DFT results

When Sc substituting for Ta in ZrTa4 [I4/m] (1 in 20) is calculated with r²SCAN, the D(E) averaged from about 0.4 eV below to about 0.4 eV above EF is 1.279 states/eV per atom. We ran PBEsol on the (11-20) surface of Sr2NiCu3Si2 [P3m1] (10.2 Å film) and found that its work function is 3.53 eV. We ran PBEsol on a neutral native In interstitial in rhombohedral CsK₂InCl₆ [R3] (supercell size: 40 atoms) and found that its net spin magnetic moment per cell is 1 μB and its maximum spin magnetic moment on a single atom is 0.344 μB. When the (100) surface of Ag2Cu [P4/nmm] (9.9 Å film) is calculated with LDA, the D(E) averaged from about 0.2 eV below to about 0.2 eV above EF is 0.296 states/eV per atom. When the (100) surface of In4AlP3Sb2 [I-4m2] (4.3 Å film) is calculated with HSE06, the mean distance to the closest neighbouring atom is 2.530 Å, the slab thickness between the outermost nuclei is 3.919 Å and the minimum interatomic distance is 2.476 Å. When tetragonal MoCo₂Ni [I-4m2] is calculated with SCAN+rVV10, the net magnetic moment μ is 0.64 μB/atom. When a P substitutional on Te (site 3 of 4) in monoclinic MgZn₆S₃Te₄ [Cm] (1 out of 12) is calculated with r²SCAN+D3(BJ) (remark: doubtful), the substitutional energy is 1.10 eV. When MgHfZrPd [P4mm] is calculated with r²SCAN+SOC, the D(E) averaged from about 0.4 eV below to about 0.4 eV above EF is 0.543 states/eV per atom. We ran r²SCAN on a neutral native Zn interstitial in orthorhombic zinc monoxide [Pbca] (supercell size: 32 atoms) and found that its displacement d_max of the most displaced host atom is 1.031 Å. We ran r²SCAN+SOC on the monoclinic AuAg₄In(100) surface [C2/m] (4.3 Å thick) (remark: doubtful: it includes the strain energy of another functional's geometry) and found that its surface energy γ is 0.99 J/m². When Rb2MoWBr12 [R-3m] is calculated with LDA (remark: doubtful: it includes the strain energy of another functional's geometry), the alloy formation enthalpy from the R-3m parent compounds RbWBr₆ and RbMoBr₆ is -6.090 meV/atom. We ran r²SCAN on the hexagonal MoIr₃(0001) surface [P6₃/mmc] (8.7 Å thick) and found that its surface energy γ is 2.74 J/m². When a Sc substitutional on Pt (site 3 of 3) in tetragonal Pt₃Al [P4/mbm] (1 out of 24) is calculated with r²SCAN+D3(BJ), the D(E) averaged from about 0.4 eV below to about 0.4 eV above EF is 0.409 states/eV per atom. We ran PBEsol+DMFT on tetragonal Li₂Cd₂Ti [P4/m] and found that its largest long-lived d-shell local moment in the paramagnetic state is 1.887 μB and its largest instantaneous d-shell magnetic moment is 2.369 μB. We ran HSE06 on Cu2CdGeSeTe3 [Cm] and found that its average volume per atom is 27.4 Å3/atom. When the orthorhombic Ca₂Ir₂Ga(100) surface [Immm] (8.0 Å thick) is calculated with LDA, the calculated band gap Eg is 0.00 eV. We ran r²SCAN+D3(BJ) on monoclinic Sc₄Se₃Te₃ [C2/m] (remark: doubtful) and found that its conduction-band effective mass is 0.60 m_0. When an As substitutional on Al in chalcopyrite silver aluminum ditelluride (1 out of 8) is calculated with HSE06, the calculated largest energy gap near the Fermi level is 1.652 eV and the calculated electronic gap between occupied and empty levels is 1.652 eV. In experiments on undoped AgAlTe2 (I-42d), the band gap is 2.27 eV. When Ta substituting for Sc in ScRuGa5 [P4/mmm] (1 in 4) is calculated with PET-OMat-S (machine-learned potential), the substitutional energy is 1.76 eV. When a P substitutional on Ge in spinel magnesium orthogermanate (1 out of 8) is calculated with r²SCAN, the lattice parameter a is 8.256 Å, the mean dopant–neighbour distance over the 4 closest atoms is 1.566 Å and the relative change in volume per atom is 0.289 %. We ran PBEsol on Bi substituting for Ge in Ag2CdGeSe3Te [Cm] (1 in 4) and found that its calculated electronic gap between occupied and empty levels is 0.000 eV. We ran HSE06 on the tetragonal LaYAgZn(110) surface [P4mm] (5.1 Å thick) and found that its work function is 2.96 eV. We ran B3LYP on a neutral native Po interstitial in trigonal RbIrPoO₆ [P312] (supercell size: 27 atoms) and found that its calculated largest energy gap near the Fermi level is 1.119 eV, its calculated electronic gap between occupied and empty levels is 1.119 eV, its net spin magnetic moment per cell is 2 μB and its maximum spin magnetic moment on a single atom is 0.439 μB. When the (100) surface of LaAgCuGe2 [I-4m2] (8.5 Å film) is calculated with r²SCAN+D3(BJ)-ATM+SOC, the calculated band gap Eg is 0.00 eV. When the tetragonal RhPd₈(110) surface [I4/mmm] (17.4 Å thick) is calculated with PBEsol, the surface energy γ is 1.91 J/m². When a freestanding sheet of Ge₂STe is calculated with r²SCAN (remark: doubtful), the EA is 3.51 eV. When an As substitutional on Te in trigonal WMo₂S₅Te [P3m1] (1 out of 7) is calculated with HSE06 (remark: doubtful: it includes the strain energy of another functional's geometry), the substitutional energy is 0.30 eV. We ran r²SCAN+D3(BJ) on As substituting for P (6-fold site) in Mo2P3 [P-6m2] (1 in 21) and found that its substitutional energy is 0.97 eV. When rhombohedral Mn₆Si₃Ge [R3m] is calculated with PET-OMat-S (machine-learned potential), the bulk modulus B is 147 GPa. We ran PBE0@PBE on a freestanding sheet of orthorhombic germanium(II) sulfide [Pnma] (2 monolayers) and found that its EA is 2.88 eV. As measured, GeS (Pnma) has an electron affinity of 4.11 eV (photoemission ionisation energy minus band gap). When a Mo substitutional on Fe (site 3 of 4) in tetragonal Fe₄Co₇Pt₃ [P4mm] (doped with 12.5% molybdenum) is calculated with PBEsol, the D(E) averaged from about 0.4 eV below to about 0.4 eV above EF is 1.035 states/eV per atom, the degree of spin polarisation around EF is -42.65 %, the net spin magnetic moment per cell is 42.35 μB and the maximum spin magnetic moment on a single atom is 2.728 μB. When the hexagonal Ba₂CuZn(10-10) surface [P6₃/mmc] (11.6 Å thick) is calculated with r²SCAN (remark: doubtful: the k-mesh, or the interpolation on it, may be too coarse), the D(E) averaged from about 0.2 eV below to about 0.2 eV above EF is 0.907 states/eV per atom.